DFT results

cadmium hafnate (R3c) by GGA-PBEsol -> elastic constant C33 219.9 GPa, elastic constant C44 79.04 GPa, Poisson's ratio (Hill average) 0.321, longitudinal speed of sound in a polycrystal 5.635 km/s, transverse speed of sound in a polycrystal 2.895 km/s, elastic Debye temperature 414.2 K
NiCoSi₂ (Pmc2₁), biaxially strained by +1.5% in the (010) plane by GGA-PBE -> longest distance from Si to its first shell of neighbours 2.654 Å, strain normal to the (010) plane -1.285 %
PtSn₂S₆ (P-3m1) by PBE+D3(BJ) -> mean electron effective mass 0.41 m_e
rock-salt PbSe (Fm-3m) by LDA -> volume 28 Å³/atom; vs measured: volume 28.45 Å³/atom (120 K, diffraction)
GaAlBN3 (P3m1), at 6 GPa by r²SCAN -> hole mass (harmonic mean over directions) 0.578 m_e
TiZr₂GeO₈ (Cm) by rigid-ion Morse (force field) -> volume 13 Å³/atom
rock-salt zirconium nitride (Fm-3m) by GGA-PBE -> formation energy -1.8 eV/atom; vs measured: formation enthalpy -87 kcal/mol (298 K)
TiZrHf₂N₄ (Cm) by GGA-PBE -> shortest distance from Zr to its first shell of neighbours 2.240 Å, longest distance from Zr to its first shell of neighbours 2.328 Å
Ru₄Ge₃Si (R3), biaxially strained by +2% in the (11-20) plane by GGA-PBE (remark: doubtful: the gap is so narrow that the bands may be crossed or inverted) -> calculated smallest direct gap 0.164 eV
Zr₈C₃N₅ (C2/m), C2/m ordering, 29% unlike pairs by r2SCAN+rVV10 -> formation energy -1.7 eV/atom
NiPtFe₆ (P-6m2) by GGA-PBEsol -> volume 11 Å³/atom
Sn₂C₃Si₃ (P3m1) by MACE-MPA-0 (machine-learned potential) -> volume 16 Å³/atom
YLiTe₂ (R-3m) by PET-OMat-S (machine-learned potential) -> elastic constant C44 14.94 GPa, Poisson's ratio (Hill average) 0.251, longitudinal speed of sound in a polycrystal 3.371 km/s, transverse speed of sound in a polycrystal 1.943 km/s, elastic Debye temperature 209.5 K
indium bismuthide (Pmmn) by GGA-PBEsol -> formation energy 0.0 eV/atom
RuMoN₂ (P3m1), at 20 GPa by GGA-PBEsol -> calculated band gap 0.0 eV
Ge₂Si₃ (Cm) by PET-MAD-S 1.6 (machine-learned potential) -> volume 21 Å³/atom
Hg₂CdTe₃ (C2), under uniaxial strain of +3% in the [100] direction by GGA-PBE -> volume 34 Å³/atom
Bi₄Mn₂MgCa (Pmm2) by GGA-PBEsol -> largest spin moment on one atom 3.412 μB
Ni₉CoFeMn (Amm2) by GGA-PBEsol -> density of states within about 0.4 eV of the Fermi level 1.094 states/eV per atom, spin polarisation near the Fermi level -48.97 %, largest spin moment on one atom 3.226 μB
CsCl-type AgLa (Pm-3m) by r²SCAN -> elastic constant C44 22.84 GPa, Poisson's ratio (Hill average) 0.343, longitudinal speed of sound in a polycrystal 3.314 km/s, transverse speed of sound in a polycrystal 1.621 km/s, elastic Debye temperature 179.0 K; vs measured: C44 20.9 GPa (270 K, elastic constant measurement), Debye temperature 125 K (cubic, calorimetric)
BiCd₂PTe₆ (P31m) by PBE+D3(BJ) -> calculated band gap 0.0 eV
AlAgCaLi (F-43m) by GGA-PBEsol -> volume 19 Å³/atom
ZnCd₅S₅Se (P2) by PET-OMAD-S (machine-learned potential) -> formation energy -0.6 eV/atom
VTaN₂ (P-6) by GGA-PBEsol -> density of states within about 0.4 eV of the Fermi level 0.244 states/eV per atom